Calculated properties

Sc6Sn2SiTe3 (space group C2/m), at 1 GPa; HSE06 hybrid DFT; calculated band gap: 0.00 eV
RbNaTe (space group P4/nmm); r2SCAN meta-GGA; volume: 37.5 Å³/atom
V3Mo2 (space group Fmmm); vdW-DF-cx; density of states within about 0.4 eV of the Fermi level: 1.066 states/eV per atom
RbNaMg2P2 (space group P4mm); MS1; formation energy: -0.68 eV/atom
Be2Cd2HgTe5 (space group R3m); HSE06 hybrid DFT; calculated band gap: 1.36 eV
NbOClBr2 (space group C2), -2.4% uniaxial strain along [100]; B1WC; calculated smallest direct gap: 3.154 eV
HAlO2 (space group R3m); MACE-MPA-0 (machine-learned potential); volume: 8.0 Å³/atom; vs observed: HAlO2 (Pnma): volume = 7.38 Å³/atom (diffraction)
Nb2MoZn (space group P4/mmm), [110] axis strained uniaxially by -0.75%; BEEF-vdW; volume: 16.7 Å³/atom
ZnPd2In (space group Fm-3m); optB88-vdW; formation energy: -0.48 eV/atom
Zn2GeSiSb3P (space group P1); PET-OMAD-S (machine-learned potential); shear modulus (Hill average): 29.85 GPa; Young's modulus (Hill average): 76.46 GPa; Poisson's ratio (Hill average): 0.281; longitudinal speed of sound in a polycrystal: 4.347 km/s; transverse speed of sound in a polycrystal: 2.401 km/s; elastic Debye temperature: 271.8 K
Cu2ZrSTe2 (space group C2/m); r2SCAN meta-GGA; lattice constant a: 19.66 Å; lattice constant b: 4.013 Å; lattice constant c: 7.252 Å; density: 5.936 g/cm³; mean distance to the nearest neighbour: 2.484 Å; β of the conventional cell: 98.59 °
CoCuAl2 (space group Cmme), at the lattice parameters of IrCuAl2; GGA-PBEsol (remark: doubtful); phonon-limited resistivity at 300 K: 23.7 μΩ cm